Computed values

| crystal | space group | expt. | theory | volume per atom [A^3/atom] |
|---|---|---|---|---|
| Cs2Ge2Si2O9 | P-3 | - | r²SCAN | 19 |
| Co2TiGe | Fm-3m | - | r²SCAN | 12 |
| Ba3Pt2O7 | Cc | - | r²SCAN | 16 |
| Tl3Si26 | P3m1 | - | r2SCAN+rVV10 | 21 |
| C11b niobium disilicide | - | NbSi2 (P6222): volume 14.60 Å³/atom (diffraction) | r²SCAN | 15 |
| Pt2TlIn | P-6m2 | - | r²SCAN | 21 |
| Zr15Ni16Sn14Sb2 | Cm | - | r²SCAN | 19 |
| indium(III) selenide | Cc | In2Se3 (R-3m): volume 27.85 Å³/atom (diffraction) | r2SCAN+rVV10 | 29 |